First-principles data

- triclinic As6S5 [P1], without spin polarization: r2SCAN+rVV10 cell volume per atom 26.1 Å³/atom
- orthorhombic BaSi2O5: r2SCAN+rVV10 cell volume per atom 14.8 Å³/atom; vs measured: volume 15.05 Å³/atom (diffraction)
- tetragonal Lu2FeIr5B2 [P4/mbm]: r2SCAN cell volume per atom 13.9 Å³/atom
- tetragonal Cs2AuTl2In4 [I4/mmm]: r2SCAN+rVV10 cell volume per atom 32.6 Å³/atom
- monoclinic BaHgTe2 [P2_1/c]: r2SCAN+rVV10 cell volume per atom 37.5 Å³/atom
- hexagonal HfTaWC3 [P6_3mc]: r2SCAN cell volume per atom 11.2 Å³/atom
- Te2SO7 [Pmn21]: r2SCAN+D4 cell volume per atom 13.9 Å³/atom; vs measured: volume 14.33 Å³/atom (diffraction)
- monoclinic LiNi4O8 [C2/m]: r2SCAN+U cell volume per atom 10.2 Å³/atom
- rhombohedral CdGa4Sb4Se [R3m]: r2SCAN+rVV10 cell volume per atom 28.4 Å³/atom
- hexagonal Ag48In15P [P-6m2]: r2SCAN cell volume per atom 18.3 Å³/atom
- tetragonal Pd2PtGa [P4/mbm]: r2SCAN cell volume per atom 14.8 Å³/atom
- BiInHf2O8 [P2]: r2SCAN cell volume per atom 12.6 Å³/atom
- rhombohedral MoGa3Al12Sb15P [R3m]: r2SCAN+rVV10 cell volume per atom 28.5 Å³/atom
- tetragonal Cu2CdSiS4 [I-42m]: r2SCAN+rVV10 cell volume per atom 18.9 Å³/atom; vs measured: Cu2CdSiS4 (Pmn21): volume 19.24 Å³/atom (diffraction)
- tetragonal TiTaN2 [P4/mmm]: r2SCAN cell volume per atom 10.1 Å³/atom
- monoclinic Na2LiCuMg2Te4 [C2/m]: r2SCAN+rVV10 cell volume per atom 26.6 Å³/atom